compound & space group & system & lab value & theory & result \\
\hline
CN$_2$TaW$_2$ & Cm, no. 8 & - & - & LDA & energy of formation -1.00 eV per atom \\
N$_2$NbV & P3m1, no. 156 & - & - & rVV10 & energy of formation -0.87 eV per atom \\
Ga7Sb5As2 & R3m & at 1 GPa & - & HSE06 & volume 26.7 Å³ per atom \\
half-Heusler NbIrGe & F-43m & - & - & rSCAN & energy of formation -0.72 eV per atom \\
CuNiSc & Imma, no. 74 & - & - & PBEsol & longitudinal speed of sound in a polycrystal 5.813 km/s; transverse speed of sound in a polycrystal 3.107 km/s; elastic Debye temperature 431.2 K \\
BiRbSe$_2$ & R$\bar{3}$m, no. 166 & - & - & PBEsol & elastic constant C33 57.93 GPa; elastic constant C44 23.32 GPa; Poisson's ratio (Hill average) 0.264; longitudinal speed of sound in a polycrystal 3.211 km/s; transverse speed of sound in a polycrystal 1.820 km/s; elastic Debye temperature 191.0 K \\
1T-Se$_2$Ta & P$\bar{3}$m1, no. 164 & ε_[1$\bar{1}$00] = +1%, uniaxial & unstrained Se2Ta (P63/mmc): volume = 21.67 Å³/atom (diffraction) & r2SCAN+D3(BJ) & volume 22.1 Å³ per atom \\
Ag$_2$Al$_2$S$_3$Se & C2, no. 5 & - & - & PBEsol & lowest optical phonon at the zone centre (negative if imaginary) 26.59 cm⁻¹; mean electronic relative permittivity 6.443; long-wavelength refractive index (mean over directions) 2.538 \\
ordered Mg$_{0.6}$Cd$_{0.4}$O & I4/mmm, no. 139 & - & - & r2SCAN & calculated smallest direct gap 2.130 eV \\
Ba$_2$BrSb & P4/mmm, no. 123 & - & - & LDA & density of states within about 0.2 eV of the Fermi level 0.140 states/eV per atom \\
In$_2$N$_4$ScY & R$\bar{3}$m, no. 166 & ε_[0001] = -0.8%, uniaxial & - & MACE-MPA-0 (machine-learned potential) & volume 13.0 Å³ per atom \\
Al$_2$BGaP$_4$ & R3m, no. 160 & - & - & HSE12 & calculated smallest direct gap 1.998 eV \\
Ag$_2$HgS$_4$Sn & I$\bar{4}$2m, no. 121 & - & - & PBEsol & shear modulus (Hill average) 15.34 GPa; Young's modulus (Hill average) 42.51 GPa; elastic constant C11 72.59 GPa; elastic constant C12 56.16 GPa; elastic constant C13 56.20 GPa; elastic constant C33 75.18 GPa \\
tetragonal Zn₄SSeTe₂ & I4̄2m, no. 121 & - & - & Stillinger-Weber (force field) & volume 24.9 Å³ per atom \\
Cu2Ag3 & Immm & - & - & PBEsol & bulk modulus 133 GPa \\
Sn8PbGe & P4/m & - & - & MS-PBEl & energy of formation 0.06 eV per atom \\
HfN$_4$V$_4$Zr$_3$ & I4mm, no. 107 & - & - & r2SCAN+SOC & energy of formation -1.36 eV per atom \\
NiW3B4 & Cm & - & - & HISS & calculated band gap 0.00 eV \\
tetragonal scheelite BiO$_4$V & I4$_1$/a, no. 88 & ε_[001] = +2%, uniaxial & - & GW (G0W0@r2SCAN) & calculated band gap 3.52 eV \\
MoSi$_2$Zr$_3$ & Fmm2, no. 42 & - & - & r2SCAN+SOC & energy of formation -0.67 eV per atom \\
NbTa$_4$W & Amm2, no. 38 & - & - & HSE06 & volume 17.6 Å³ per atom \\
Ba$_2$O$_7$V$_2$ & C2/m, no. 12 & - & - & rev-vdW-DF2 & hole mass (harmonic mean over directions) 2.762 m_e \\
CaLuZn & I4mm, no. 107 & - & - & rMS-RPBEl & volume 27.6 Å³ per atom \\
CdMg$_3$S$_3$Te & R3m, no. 160 & ε_[11$\bar{2}$0] = +0.5%, uniaxial & - & HSE06 & calculated band gap 2.49 eV \\